Computed values

We ran AM05+U on hexagonal LaF3 (lanthanum(III) fluoride) [No. 194] and found that its computed smallest direct gap is 6.216 eV. In the lab, LaF3 (P-3c1) shows a band gap of 10.0 eV (approximate value).
When monoclinic CrRh2Se4 [No. 12] (parallel spin configuration) is calculated with DFT-PBEsol, the volume is 18 Å³ per atom.
When rhombohedral Ti4VC2N3 [No. 160] is calculated with revTPSS (remark: doubtful: it includes the strain energy of another functional's geometry), the formation energy is -1.3 eV per atom.
When monoclinic NiIr2Cu21 [No. 10] is calculated with DFT-r2SCAN, the computed band gap is 0.0 eV.
When trigonal BaScPd2Sb2 [No. 164] is calculated with vdW-DF-cx, the density of states within about 0.2 eV of the Fermi level is 0.418 states/eV per atom.
When C4H7N3Se2 [P21/c] is calculated with r²SCAN+rVV10 (remark: doubtful: the cells may differ in a second way, such as a distortion that only some of them made, so their differences needn't come from the stated change), the volume is 12 Å³ per atom.
We ran optB88-vdW on tetragonal Nb4ZrFe5 [No. 123] (at 6 gigapascals) and found that its computed band gap is 0.0 eV.
When α-cobalt metal [No. 194] (uniaxial [1-100] strain of -0.8%) is calculated with TM (remark: doubtful), the mean Fermi velocity is 3.462 10⁵ m/s.
We ran DFT-r2SCAN on rhombohedral Sn7C2Si5 [No. 160] and found that its formation energy is 0.5 eV per atom.
We ran PET-OMAD-S (machine-learned potential) on triclinic Hg2Cd2S2TeSe [No. 1] and found that its volume is 28 Å³ per atom.
We ran MACE-MPA-0 (machine-learned potential) on orthorhombic IrNiPd4 [No. 38] ((001) plane strained biaxially by +0.75%) and found that its volume is 15 Å³ per atom.
When ZnTe [P42/mnm] (+3% shear strain between [110] and [001]) is calculated with Hartree-Fock, the median energy of the optical transitions is 11.51 eV.
We ran HSE03 on Cd5S4Se [I4/m] (+2% uniaxial strain along [001], other dimensions held) and found that its onset of strong absorption (10 per μm) is 2.917 eV, its reflectance at 589 nm is 26.42 %, its refractive index at 589 nm is 3.115, its extinction coefficient at 589 nm is 0.011, its refractive index at 193 nm is 1.593 and its extinction coefficient at 193 nm is 1.930.
We ran DFT-PBEsol on monoclinic AgAuIn3 [No. 10] and found that its density of states within about 0.2 eV of the Fermi level is 0.397 states/eV per atom.
We ran MS2 on monoclinic CaFeRhP2 [No. 5] (remark: doubtful: it includes the strain energy of another functional's geometry) and found that its energy relative to the I-4m2 order is -28.08 meV/atom.
When triclinic Nb2MoWS6Se2 [No. 1] is calculated with rev-vdW-DF2, the volume is 19 Å³ per atom.
We ran PET-OMAD-S (machine-learned potential) on tetragonal Cd2Hg2ZnSe5 [No. 119] and found that its formation energy is -0.4 eV per atom.
We ran SCAN+rVV10 on rhombohedral CsScSSe [No. 160] and found that its hole mass (harmonic mean over directions) is 0.484 m_e.
We ran LDA+U on cubic NbVCl6 [No. 225] and found that its volume is 27 Å³ per atom.
We ran rVV10 on triclinic C10H6S2 [No. 2] and found that its volume is 11 Å³ per atom. When C10H6S2 (P-1) is measured, the volume is 11.80 Å³/atom (298 K, diffraction).
We ran PET-MAD-S 1.6+D3(BJ) (machine-learned potential) on rhombohedral Tl2O (dithallium oxide) [No. 166] (uniaxial [11-20] strain of -0.75%) and found that its volume is 23 Å³ per atom. In experiments on unstrained Tl2O (R-3m), the volume is 22.51 Å³/atom (diffraction).
We ran PET-OMat-S (machine-learned potential) on tetragonal LaPtGe2Si [No. 107] and found that its formation energy is -0.8 eV per atom.
When B4P3As [I-42m] is calculated with DFT-PBEsol, the hole mass (harmonic mean over directions) is 0.275 m_e, the shear modulus (Hill average) is 153.8 GPa, the Young's modulus (Hill average) is 350.5 GPa, the elastic constant C11 is 327.9 GPa and the elastic constant C12 is 79.27 GPa.
We ran DFT-r2SCAN on 27H-SiC [P3m1] (+0.5% uniaxial strain along [11-20]) and found that its volume is 10 Å³ per atom. Measurements on unstrained SiC (R3m) find a volume of 10.36 Å³/atom (diffraction).
We ran DFT-r2SCAN on monoclinic Cs2UO2Cl4 (cesium uranyl tetrachloride) [No. 12] ((010) plane strained biaxially by +4.5%, remaining dimensions unchanged) (remark: without LO-TO splitting) and found that its highest zone-center phonon is 909 cm⁻¹. When unstrained Cs2UO2Cl4 (C2/m) is measured, the highest zone-centre phonon is 922 cm⁻¹ (infrared spectroscopy).
We ran DFT-PBEsol on tetragonal Sn5SSe3Te [No. 107] and found that its volume is 27 Å³ per atom.
When monoclinic Ag2HgSiSeTe3 [No. 8] is calculated with MACE-MPA-0+D3(BJ) (machine-learned potential) (remark: without LO-TO splitting), the highest zone-center phonon is 351 cm⁻¹.
We ran PET-OMAD-S (machine-learned potential) on tetragonal Sr4Ir4Ga2SiGe [No. 107] (uniaxial [100] strain of +1.2%) and found that its volume is 23 Å³ per atom.
We ran DFT-r2SCAN on orthorhombic LiScInAl [No. 47] and found that its formation energy is -0.4 eV per atom.
When tetragonal Pd7In [No. 139] (uniaxial [001] strain of -3%) is calculated with MS-B86bl, the density of states within about 0.2 eV of the Fermi level is 1.260 states/eV per atom.
When tetragonal Mn3AuN [No. 115] ((110) plane strained biaxially by +3%) is calculated with DFT-PBEsol, the volume is 12 Å³ per atom.
When rhombohedral K5LiSbAs [No. 160] is calculated with LAK (remark: doubtful), the hole mass (harmonic mean over directions) is 1.438 m_e.